DFT results

CH6BF4N3 (R3m, no. 160) (at 2 GPa) was studied in HSE06+D3, where its calculated minimum vertical band gap equals 7.444 eV and its directional harmonic mean hole mass ⟨1/mh*⟩⁻¹ equals 3.135 mₑ. In the lab, CH6BF4N3 (R3m) at ambient pressure shows an optical gap of 6.42 eV (UV transmission cut-off edge). Within MS-PBEl, Nb2Co2SiGe (P-4m2, no. 115) (+1.2% uniaxial strain along [001]) is found to have a calculated minimum vertical band gap of 1.412 eV. Al3GaP4S12Se4 (P1) (+1% biaxial strain in the (001) plane) was studied in HSE, where its calculated minimum vertical band gap equals 3.309 eV. Within HSE06+D3, Mo3Se4Te2 (P3m1) (at 3 GPa) is found to have a calculated minimum vertical band gap of 1.280 eV. Within SCAN, C8H6S2 (P21/c, no. 14) (-0.75% uniaxial strain along [001]) is found to have a calculated minimum vertical band gap of 2.912 eV. Within SCAN, RbZn2I5 (C2) is found to have a calculated minimum vertical band gap of 3.465 eV. Within GW (G₀W₀@r²SCAN), Ca3HfTiO7 (I4mm, no. 107) is found to have a calculated minimum vertical band gap of 4.128 eV. Within HSE06+D3(BJ), PS (P-3m1, no. 164) is found to have a calculated minimum vertical band gap of 0.657 eV. alpha-GeSe (+3% biaxial strain in the (001) plane) was studied in HSE, where its calculated minimum vertical band gap equals 1.476 eV. Experiment gives unstrained GeSe (orthorhombic layered, Pnma) a smallest direct gap of 1.21 eV (300 K, photoreflectance). Within DD-PBE0, Ag3TlZrS4 (P-43m, no. 215) (-1% biaxial strain in the (001) plane) is found to have a calculated minimum vertical band gap of 3.631 eV. Within HSE06+D3(BJ), As2S3 (Pnma) (on the lattice of Sb2S3) is found to have a calculated minimum vertical band gap of 1.402 eV. As measured, unstrained As2S3 (phase not stated) has a smallest direct gap of 2.9 eV (single crystal, 10 K, strong direct-transition edge, optical absorption). Within HSE, NaGeBiTe3 (P3m1, no. 156) (+1% uniaxial strain along [0001]) is found to have a calculated minimum vertical band gap of 1.573 eV, a directional harmonic mean hole mass ⟨1/mh*⟩⁻¹ of 0.434 mₑ, an elastic strain energy of 0.336 meV per atom and a uniaxial stress σ (positive in tension) of 0.375 GPa. Within GW (G₀W₀@PBEsol), ScInAl2N4 (P3m1, no. 156) (-3% uniaxial strain along [0001]) is found to have a calculated minimum vertical band gap of 2.993 eV. Within HSE, In2HfSiO7 (Cm, no. 8) (+1.6% uniaxial strain along [001]) is found to have a calculated minimum vertical band gap of 4.487 eV, an elastic strain energy of 1.072 meV per atom and a uniaxial stress σ (positive in tension) of 1.751 GPa. Within HSE, CdZn7O8 (P3m1) is found to have a calculated minimum vertical band gap of 1.721 eV. Be2Hg3Se2Te3 (R3m, no. 160) was studied in HSEsol, where its calculated minimum vertical band gap equals 0.354 eV.